First-principles data

Task: estimate the DD-PBE0 result for HgZn2Te3 (space group P3m1) (+1.2% shear strain between [1-100] and [11-20]).
Answer: theoretical band gap E$_{g}$ 0.74 eV

Q: What does HSE06+D3(BJ) give for TiZr$_{3}$S$_{8}$ (space group R$\bar{3}$m) (under 2 GPa pressure)?
A: The theoretical band gap E$_{g}$ is 0.98 eV.

Q: What does HSE give for GaNi$_{2}$Pt (space group P4/mmm)?
A: The theoretical band gap E$_{g}$ is 0.00 eV.

Q: What does PBEsol+DMFT give for Mo$_{2}$Si$_{3}$C$_{5}$ (space group R3m) (ε$_{biax}$ = +2% in the (0001) plane)?
A: The theoretical band gap E$_{g}$ is 0.00 eV.

Q: What does HISS give for Zn$_{2}$Ti$_{3}$Zr$_{3}$Si (space group P$\bar{6}$2m)?
A: The theoretical band gap E$_{g}$ is 0.00 eV.

Task: estimate the PBEsol+D3(BJ) result for monoclinic Cs2Rb2HFBr2 (space group P2/m).
Answer: theoretical band gap E$_{g}$ 3.24 eV

Q: What does HSE give for In$_{2}$BaTe$_{2}$Se$_{2}$ (space group C2)?
A: The theoretical band gap E$_{g}$ is 2.31 eV.

Q: What does HISS give for Bi$_{3}$AuNi (space group P2$_{1}$/m) (+6.75% [010]/[001] shear strain)?
A: The theoretical band gap E$_{g}$ is 0.00 eV.

Q: What does MN12-SX give for Ca$_{8}$BaAs$_{6}$ (space group R$\bar{3}$)?
A: The theoretical band gap E$_{g}$ is 2.08 eV.

Task: estimate the HSE03 result for TaZr (space group P4/nmm) (using the ZrMo cell parameters).
Answer: theoretical band gap E$_{g}$ 0.00 eV

Task: estimate the SCAN0 result for Ga$_{4}$SrO$_{7}$ (space group C2/c) ([010] axis strained uniaxially by +0.75%).
Answer: theoretical band gap E$_{g}$ 5.33 eV

When unstrained Al4C3 (R-3m) is measured, the band gap is 2.3 eV (single crystal, optical absorption).
Task: estimate the DD-r2SCANH result for rhombohedral Al4C3 (space group R-3m) (-1.5% uniaxial strain along [1-100]).
Answer: theoretical band gap E$_{g}$ 2.24 eV